First-principles data

Formula; Space group; experiment; Method; Remark; Result
scheelite-type HfSiO4; I41/a; -; HSE06; -; calculated least direct gap 6.91 eV
ZnSb2Te4; R-3m; -; HSE06; -; calculated least direct gap 0.54 eV
ScHO; R-3m; -; vdW-DF3-opt2; -; calculated least direct gap 2.65 eV
Bi2O2(SO4); C2/c; -; HSE06; -; "calculated least direct gap 4.48 eV; calculated band gap with spin-orbit coupling 3.56 eV; density 7.59 g/cm³; energy above competing phases -21 meV/atom"
Li3SbS4; Pmn21; -; HSE06+D3; -; "calculated least direct gap 3.48 eV; calculated band gap with spin-orbit coupling 3.37 eV; density 2.76 g/cm³; energy above competing phases -7 meV/atom"
perovskite CaMnO3; Pnma; optical gap 1.55 eV (at room temperature, from the onset of optical conductivity); HSE06; -; "calculated least direct gap 2.64 eV; density 4.67 g/cm³; energy above competing phases 30 meV/atom"
Cd2Si2SbAs3; C2; -; HSE06; -; "calculated least direct gap 1.12 eV; calculated band gap with spin-orbit coupling 1.05 eV"
zinc zirconium niobium oxide (ZnZrNb2O8); P2; -; HSE06; -; "calculated least direct gap 4.60 eV; calculated band gap with spin-orbit coupling 4.54 eV"
potassium lutetium zinc selenide (KLuZnSe3); Cmcm; -; HSE06; -; "calculated least direct gap 3.13 eV; density 5.22 g/cm³; energy above competing phases 16 meV/atom"
glaserite-type Rb3YV2O8; -; -; HSE06; -; calculated least direct gap 5.10 eV
calcium zinc oxide (Ca2ZnO3); Cmc21; -; HSE06; -; calculated least direct gap 4.20 eV
bismuth mercury selenide (Bi4HgSe7); C2/m; -; HSE06; -; calculated least direct gap 1.05 eV
L-LiTa3O8; -; -; HSE06; -; "calculated least direct gap 5.33 eV; calculated band gap with spin-orbit coupling 5.23 eV; density 8.18 g/cm³; energy above competing phases -6 meV/atom"
SmHO; F-43m; -; HSE06; 4f levels left out; calculated least direct gap 5.07 eV
chalcopyrite CuGaTe2; I-42d; band gap 1.2 eV (chalcopyrite, 300 K), band gap 1.2 eV, density 5.99 g/cm³ (chalcopyrite); HSE06; -; "calculated least direct gap 1.33 eV; calculated band gap with spin-orbit coupling 1.09 eV; density 5.83 g/cm³; energy above competing phases -73 meV/atom"
LiInTeSe; I212121; -; HSE06; -; "calculated least direct gap 2.40 eV; calculated band gap with spin-orbit coupling 2.15 eV"
lead zirconium oxide (PbZrO4); P2/c; -; HSE06; -; "calculated least direct gap 3.45 eV; calculated band gap with spin-orbit coupling 3.31 eV"
Cu2CdGeTe2S2; C2; -; HSE06; -; "calculated least direct gap 1.04 eV; calculated band gap with spin-orbit coupling 0.96 eV"
Ag2BeSiS4; I-4; -; HSE06; -; "calculated least direct gap 3.56 eV; calculated band gap with spin-orbit coupling 3.42 eV"
Ruddlesden-Popper Ba2PbO4; -; -; HSE06; -; calculated least direct gap 3.17 eV
Ca2Ge3O8; R-3m; -; HSE06; -; "calculated least direct gap 4.99 eV; density 4.67 g/cm³; energy above competing phases 64 meV/atom"
layered perovskite La2Ti2O7; P21; optical gap 4.0 eV; HSE06; -; calculated least direct gap 4.47 eV
lutetium indium chromium oxide (Lu6In5CrO18); Cm; -; r²SCANh; -; "calculated least direct gap 2.21 eV; density 8.24 g/cm³; energy above competing phases 59 meV/atom"
C4N4Te; P212121; -; HSE06; -; "calculated least direct gap 2.25 eV; calculated band gap with spin-orbit coupling 2.26 eV"